Calculated properties

formula, symmetry, case, method, result, lab value
BiLaS, "P4/nmm, no. 129", -, PET-MAD-S 1.6 (machine-learned potential), highest zone-centre vibration of the computed cell 220.0 cm⁻¹, -
VBr2I, "Ama2, no. 40", spins parallel, DFT-LDA, magnetic moment 0.45 μB per atom, -
Zn3Hg2Se3Te2, "R3m, no. 160", -, SevenNet-0 (machine-learned potential), shear modulus (Hill average) 13.39 GPa; Young's modulus (Hill average) 36.40 GPa; elastic constant C11 62.35 GPa; elastic constant C12 32.66 GPa; elastic constant C13 31.29 GPa; elastic constant C33 73.35 GPa, -
magnesium iron hexahydride, "Fm-3m, no. 225", -, PET-OMat-S (machine-learned potential), volume 7.3 Å³ per atom, volume = 7.38 Å³/atom (diffraction)